First-principles data

- CaPdNi (Imma): HISS density of electronic states g(E) within roughly 0.2 eV on either side of the Fermi level 0.278 states/eV per atom
- NaTiSe4 (P21/c, #14), under biaxial strain of +1% in the (010) plane: DFT (LDA) atomic volume 23.0 Å³ per atom; vs measured: unstrained NaTiSe4 (P21/c): volume = 23.86 Å³/atom (diffraction)